First-principles data

## trigonal ordered Sc0.5Ga0.5N [P3m1], keeping the InGaN2 lattice
HSE results
calculated band gap Eg: 2.98 eV

## tetragonal ordered Hf0.5Ti0.5N [P4/mmm]
PW91+SOC results
calculated band gap Eg: 0.00 eV

## tetragonal tungsten silicide [I4/mmm], -1.6% equibiaxial strain in (001)
r²SCAN results
calculated band gap Eg: 0.00 eV
experiment: WSi2 (hexagonal, P6222): band gap = 0.4 eV (film, from temperature dependence of resistivity, resistivity versus temperature)

## tetragonal ordered AlSb0.5As0.5 [P-4m2]
GW (G₀W₀@PBE) results
calculated band gap Eg: 1.34 eV

## trigonal ZrSiC2 [P3m1], external pressure of 9 GPa
GGA-PBEsol results
calculated band gap Eg: 0.00 eV

## 2H β-gallium monoselenide, +3.38% [1-100]/[0001] shear strain
DFT-LDA results
calculated band gap Eg: 0.81 eV
experiment: unstrained GaSe (P63/mmc): band gap = 2.0 eV

## defect stannite zinc indium selenide
HSE results
calculated band gap Eg: 1.70 eV
experiment: ZnIn2Se4 (I-42m): band gap = 1.82 eV (film, 293 K, optical absorption)

## In2AlBSb4 [Cm]
r²SCAN results
calculated band gap Eg: 0.00 eV